First-principles data

[r²SCAN+rVV10] RbNaB2O4 (P21/m): density ρ = 2.85 g/cm3, formation energy with respect to competing phases = 52 meV atom⁻¹, atomisation energy per atom = 5.66 eV/atom
[GGA-PBE] cubic Co3O4: mean atomic volume = 9.5 Å^3/atom; vs measured: volume 9.37 Å³/atom (diffraction)
[r²SCAN+U] CrMnF6 (C2/c): enthalpy of formation = -2.86 eV/atom
[GGA-PBE] Ta2HfNiO8 (Cm): enthalpy of formation = -2.60 eV/atom
[r²SCAN+rVV10] Sn2Bi2Se2S3 (P-3m1): enthalpy of formation = -0.44 eV/atom
[GGA-PBE] SnRhHf (P-62c): mean atomic volume = 19.0 Å^3/atom
[r²SCAN+rVV10] TlF (P4/nmm): calculated direct gap Eg^dir = 3.29 eV
[r²SCAN+rVV10] CuAgSe (P4/nmm): enthalpy of formation = -0.10 eV/atom
[r²SCAN+U] β-V2O5 (P2_1/m): magnetization M = 0.00 μB per atom
[r²SCAN+rVV10] Th3Y4Te12 (C2/m): enthalpy of formation = -1.51 eV/atom
[r²SCAN] FeHfAs (Pnma): largest site-resolved magnetic moment = 2.46 μB, magnetization = 0.00 T, modulus of the electron spin polarization P(EF) = 0.0 %, lowest energy among non-FM spin configurations, referenced to FM = -32 meV per magnetic atom
[r²SCAN] Fe2TaLiH6 (Fm-3m), no spin: modulus of rigidity = 57 GPa, E-modulus = 154 GPa
[optB86b-vdW] Cs2TeI6 (Fm-3m): magnetization M = 0.00 μB per atom
[GGA-PBE] antifluorite Na2Se (Fm-3m): bulk elastic modulus = 24 GPa
[r²SCAN] BeSiO3 (I-42d): density ρ = 2.77 g/cm3, atomisation energy per atom = 6.31 eV/atom
[r²SCAN] MgMnSe2 (P-4m2): mean atomic volume = 25.6 Å^3/atom
[r²SCAN+rVV10] Sr2SeI2 (P-3m1): mean atomic volume = 38.6 Å^3/atom
[r²SCAN] Li8PtO6 (R-3): magnetization M = 0.00 μB per atom
[r²SCAN] Fe5O6F2 (Imm2): mean atomic volume = 11.4 Å^3/atom
[GGA-PBE] GdRbCs2I6 (P31c): largest site-resolved magnetic moment = 6.92 μB, magnetization = 0.13 T, lowest energy among non-FM spin configurations, referenced to FM = 0.0 meV per magnetic atom
[r²SCAN+rVV10] LaBaAgTe3 (Cmcm): mean atomic volume = 34.1 Å^3/atom
[r²SCAN+D4] PBr4Cl3 (P2_1/m): density ρ = 2.96 g/cm3, formation energy with respect to competing phases = -6 meV atom⁻¹
[r²SCAN+rVV10] AlPt2NaO6 (C2): density ρ = 7.04 g/cm3, formation energy with respect to competing phases = 31 meV atom⁻¹, atomisation energy per atom = 4.95 eV/atom
[r²SCAN+rVV10] MgCs2SiSe4 (I-42m): magnetization M = 0.00 μB per atom